First-principles data

| formula | symmetry | case | method | remark | result | experimental value |
|---|---|---|---|---|---|---|
| Cs2Na2HgSb2 | R-3m | on the lattice of Cs2Na2HgAs2 | PET-OMat-S+D3(BJ) (machine-learned potential) | without LO-TO splitting | maximum zone-center phonon frequency (no LO-TO splitting) 218 1/cm | - |
| Hf2ZrIn3 | Cmmm | - | HISS | without LO-TO splitting | maximum zone-center phonon frequency (no LO-TO splitting) 201 1/cm | - |
| TaSbO5 | P4/n | - | PBEsol | - | mean electronic dielectric constant ε∞ 4.928; n∞ (orientational average) 2.220; refractive index difference ne − no 0.044 | - |
| Na2TlPO4 | I-42m | - | AM05 | - | lowest zone-centre optic mode frequency (negative when imaginary) 40.06 1/cm | - |
| Li3TaSe2Te2 | Cmm2 | -0.75% uniaxial strain along [010] | PBEsol | - | static dielectric constant ε0 4.8 | - |
| BaCaAs12 | Pm | - | PBEsol | without LO-TO splitting | maximum zone-center phonon frequency (no LO-TO splitting) 224 1/cm | - |
| Y2SbTe | P4/mmm | - | PBEsol | - | intrinsic resistivity at 300 K 22.5 uOhm cm | - |
| NiO2F2 | P-1 | - | rVV10 | - | ΔEf -1.13 eV atom⁻¹ | - |
| CGe2Si5 | I-42m | strained +2.25% in shear between [110] and [001] | GFN1-xTB (tight binding) | without LO-TO splitting | maximum zone-center phonon frequency (no LO-TO splitting) 525 1/cm | - |
| MgZnO2 | P-4m2 | - | HSE06 | - | calculated VBM–CBM gap 3.44 eV | MgZnO2 (alloy, P63mc): band gap = 4.5 eV (film) |
| YZrCu2Al2 | P-6m2 | same cell size and shape as YZrCu2Ga2 | HSE06 | without LO-TO splitting | maximum zone-center phonon frequency (no LO-TO splitting) 332 1/cm | - |
| Ga5Al2P3Sb4 | R3m | - | r2SCAN | without LO-TO splitting | maximum zone-center phonon frequency (no LO-TO splitting) 438 1/cm | - |
| fluorite-type CoSi2 | - | uniaxial [111] strain of -3%, laterally clamped | PBEsol | - | ab-plane ρ × λ 9.218 10⁻¹⁶ Ω m²; out-of-plane (c-axis) ρλ product 8.970 10⁻¹⁶ Ω m²; ΔE vs. the undeformed cell 12.65 meV per atom; tension-positive uniaxial stress -10.87 GPa | - |
| SnHg2ZnTe4 | R3m | - | HSE06 | - | calculated VBM–CBM gap 0.78 eV | - |
| AlAs | P42/mnm | - | r2SCAN | - | lowest zone-centre optic mode frequency (negative when imaginary) 22.67 1/cm; average lattice thermal conductivity at 300 K 34.17 W m-1 K-1; κL perpendicular to c at 300 K 29.04 W m-1 K-1; lattice contribution to the c-axis thermal conductivity at 300 K 44.42 W m-1 K-1; direction-averaged lattice contribution to the thermal conductivity at 300 K with every element isotopically pure 34.17 W m-1 K-1 | AlAs (F-43m): thermal conductivity = 91 W/(m K) (300 K, handbook value), thermal conductivity = 0.8 W/(cm K), or 80 W/(m K) (300 K); AlAs (zincblende, F-43m): thermal conductivity = 0.91 W/(cm K) (300 K) |
| CuAl2SbSe2 | I-4m2 | same cell size and shape as CuAl2AsSe2 | PBEsol | - | calculated VBM–CBM gap 0.31 eV | - |
| BiSeO | I4/mmm | - | HSE06 | - | calculated VBM–CBM gap 1.08 eV | - |
| β-MoGe2 | I4/mmm | +1.6% uniaxial strain along [001] | PBEsol | - | lowest zone-centre optic mode frequency (negative when imaginary) 190.7 1/cm | - |
| La2S2Te | Immm | - | PBEsol | - | calculated minimum direct band gap 2.175 eV | - |
| ScZrNi2 | Amm2 | - | WC | - | electronic DOS in a window of about ±0.2 eV centered on the Fermi energy 0.723 states/eV per atom; Fermi-surface average of vF 3.181 10⁵ m/s | - |
| Sc2SnO | R-3m | - | HSE06 | doubtful: it includes the strain energy of another functional's geometry | ΔEf -1.72 eV atom⁻¹ | - |
| TaNbMoAl | P4mm | - | PBEsol | - | intrinsic resistivity at 300 K 29.4 uOhm cm | - |
| Rb2SnMg2Te4 | C2/m | - | r2SCAN | doubtful | electron effective mass m* 0.42 m_e | - |
| TiSe2 | Pnma | - | SevenNet-l3i5 (machine-learned potential) | doubtful: it relaxed to a cell whose proportions differ from the given one's by over 8%; without LO-TO splitting | maximum zone-center phonon frequency (no LO-TO splitting) 251 1/cm | - |
| Ga6P2As3Sb | P-4m2 | - | SevenNet-0 (machine-learned potential) | without LO-TO splitting | maximum zone-center phonon frequency (no LO-TO splitting) 324 1/cm | - |
| CrIr3 | Pm-3m | -1.5% biaxial strain in the (110) plane | LDA (VWN) | - | calculated VBM–CBM gap 0.00 eV | - |
| Ga2AlPSb2 | P3m1 | biaxial ε∥ = -2%, (10-10) plane | PET-OMat-S (machine-learned potential) | - | V/N 26.3 Å^3/atom | - |
| ordered In0.5Ga0.5Br3 | C2 | - | SCAN | - | hole conductivity effective mass (directional harmonic mean) 1.541 m_e | - |
| AlZn2SbSO5 | P1 | - | HLE17 | doubtful | hole conductivity effective mass (directional harmonic mean) 1.213 m_e | - |
| Na3HgF6 | R3 | pressure: 4 GPa | optPBE-vdW | doubtful: the average over energy may be far from the value at the Fermi level itself, and can even change the other way | electronic DOS in a window of about ±0.2 eV centered on the Fermi energy 1.017 states/eV per atom | - |
| BaSr2NiO4 | C2/c | at 5 GPa | PBEsol+DMFT | - | long-time d-shell moment in the paramagnet (maximum over sites) 1.864 μB; max. instantaneous d moment 1.910 μB | - |
| Ti2PtIn | P4/mmm | - | PBEsol | - | bulk modulus B0 156 GPa | - |